First-principles data

When Cs3 O2 S2 Ta1 (space group Imm2, no. 44) is calculated with hybrid DFT (HSE06), the calculated smallest direct gap is 4.049 eV.

When NaGeN (space group P63mc) is calculated with B3PW91, the calculated smallest direct gap is 3.411 eV.

We ran GW (G0W0 from PBEsol) on Al1 As3 B1 In1 (space group Cm, no. 8) and found that its calculated smallest direct gap is 1.097 eV.

When As1 Ga1 In1 P1 (space group P3m1, no. 156) (fixed InAlPAs cell) is calculated with hybrid DFT (HSE06), the calculated smallest direct gap is 1.098 eV.

When Al3P2As (space group I-4m2) is calculated with hybrid DFT (HSE06), the calculated smallest direct gap is 2.623 eV.

We ran hybrid DFT (HSE06) on Hg1 S2 Zn1 (space group R3m, no. 160) and found that its calculated smallest direct gap is 1.423 eV.

We ran evGW0@r2SCAN on Br1 Ca1 N1 Sr1 (space group P63mc, no. 186) (fixed SrCaNI cell) and found that its calculated smallest direct gap is 3.109 eV.

We ran DD-r2SCANH on antifluorite rubidium(I) oxide (space group Fm-3m, no. 225) and found that its calculated smallest direct gap is 4.455 eV.

When Al2 Ga2 P3 Sb1 (space group R3m, no. 160) is calculated with hybrid DFT (HSE06), the calculated smallest direct gap is 0.863 eV.

We ran HISS on AgInSTe (space group I212121) and found that its calculated smallest direct gap is 1.515 eV.

When Bi1 O1 S2 Sb1 (space group Ima2, no. 46) (fixed YBiOS2 cell) is calculated with vdW-DF3-opt1, the calculated smallest direct gap is 1.234 eV.

When Ba3Mg3Sb2AsH3 (space group R3) is calculated with DFT (PBEsol), the calculated smallest direct gap is 1.921 eV.

When F2 S1 Sr2 (space group P-3m1, no. 164) is calculated with hybrid DFT (HSE06), the calculated smallest direct gap is 4.574 eV.

When Sb1 Se3 Si1 (space group R-3, no. 148) is calculated with r2SCAN+D3(BJ), the calculated smallest direct gap is 0.761 eV.

We ran DFT (LDA) on lanthanum copper oxysulfide (space group Cmme, no. 67) and found that its calculated smallest direct gap is 1.255 eV. Experimentally, LaCuOS (ZrCuSiAs type, P4/nmm) has a band gap of 3.1 eV (direct).

We ran TPSSh on Al1 Ga2 P2 Sb1 (space group Cm, no. 8) ((100) biaxial strain, ε_∥ = +2%, ε_⊥ = 0) and found that its calculated smallest direct gap is 1.549 eV.

We ran DFT (r2SCAN) on Cu2 Lu2 S3 Se3 Sr2 (space group Cm, no. 8) (uniaxial strain ε = +3% along [010]) and found that its calculated smallest direct gap is 1.693 eV.

We ran hybrid DFT (HSE06) on Cs1 P1 S2 (space group R-3m, no. 166) and found that its calculated smallest direct gap is 2.075 eV.

When Bi1 La1 Na2 S3 Te1 (space group Pm, no. 6) (uniaxial strain ε = +0.5% along [001]) is calculated with hybrid DFT (HSE06), the calculated smallest direct gap is 2.676 eV.

When half-Heusler TiIrAs (space group F-43m) (at 4 GPa) is calculated with mBEEF, the calculated smallest direct gap is 1.043 eV.

When Ba1 O18 Pb2 V6 (space group C2, no. 5) (+4.5% shear deformation between [001] and [010]) is calculated with DFT (PBEsol), the calculated smallest direct gap is 2.564 eV.

When As1 B2 P1 (space group I-42d, no. 122) is calculated with r2SCAN+D3(BJ), the calculated smallest direct gap is 1.556 eV.

We ran HISS+SOC on Cs1 Li1 Se2 Zn1 (space group I-4m2, no. 119) and found that its calculated smallest direct gap is 3.234 eV.

When Al4 N5 Sc1 (space group I-4m2, no. 119) (uniaxial strain ε = -0.75% along [100]) is calculated with r2SCANh, the calculated smallest direct gap is 3.772 eV. Experimentally, Sc0.20Al0.80N (wurtzite, P63mc) has a band gap of 5.4 eV (film, optical absorption).